Simulation summary

formula & symmetry & case & functional & remark & theoretical band gap [eV] & experimental value \\
\hline
trigonal SrHfTeO$_{6}$ & P312, No. 149 & - & rSCAN & - & 3.46 & - \\
cubic Na$_{3}$TeF & Pm$\bar{3}$m, No. 221 & +1.5% biaxial strain in the (001) plane & DSH & - & 3.74 & - \\
tetragonal ScNbO$_{4}$ (scandium orthoniobate) & P$\bar{4}$m2, No. 115 & - & TPSS & - & 1.77 & ScNbO4 (monoclinic wolframite-type, P2/c): band gap 4.8 eV (powder, UV-vis diffuse reflectance) \\
orthorhombic Nb$_{3}$MoN$_{3}$ & Immm, No. 71 & - & DFT-HSE06 & - & 0.00 & - \\
C6H2B2Cl2O4 & P-1 & - & RS-DDH & - & 6.03 & - \\
triclinic C$_{6}$H$_{8}$Cl$_{6}$Cu$_{2}$N$_{4}$ & P$\bar{1}$, No. 2 & -1.6% biaxial strain in the (001) plane & r2SCAN+D3(BJ) & not the ground state & 0.84 & - \\
CsIF2 & R-3m & - & HLE17 & - & 3.27 & - \\
tetragonal ZrNCl (zirconium chloronitride) & P4/nmm, No. 129 & on the lattice of UNCl & DFT-r2SCAN & - & 2.25 & unstrained ZrNCl (R-3m): band gap 3.0 eV \\